compound & symmetry & case & functional & remark & formation energy [eV per atom] & measured \\
\hline
Fe3Mn & R-3m & - & DFT (LDA) & doubtful: it includes the strain energy of another functional's geometry & 0.07 & - \\
Mg6MnAs2 & P-62m & P-62m order with 42% unlike pairs & DFT-HSE06 & not the ground state; doubtful: it includes the strain energy of another functional's geometry & -0.21 & - \\
AgMgS4Zn2 & Ama2 & - & PET-OMat-S (machine-learned potential) & - & -0.69 & - \\
Cd3Ir2Sc3 & P-62m & - & DFT-PBEsol & - & -0.57 & - \\
Fe2Pb & P-3m1 & - & PET-OMat-S (machine-learned potential) & - & 0.53 & - \\
CuNiSrZn & R3m & - & optB88-vdW & doubtful: it includes the strain energy of another functional's geometry & -0.23 & - \\
Cu2CdSnS4 & Aem2 & - & DFT-r2SCAN & - & -0.45 & - \\
O4TaY & P2_1 & - & DFT-PBEsol & - & -3.31 & O4TaY (M' monoclinic, P2/c): formation enthalpy = -2067 kJ/mol, or -3.571 eV/atom (powder, 298 K, oxide melt solution calorimetry with literature oxide enthalpies) \\
Bi2CdSn2 & I4/mmm & - & vdW-DF3-opt1 & doubtful: it includes the strain energy of another functional's geometry & 0.15 & - \\
Co2GaNb2Sb & I-42d & - & DFT-r2SCAN & - & -0.41 & - \\
Ge4Se3Te & R3m & - & DFT-r2SCAN & - & 0.00 & - \\
Hf8W & I4/mmm & - & AM05 & doubtful: it includes the strain energy of another functional's geometry & 0.14 & - \\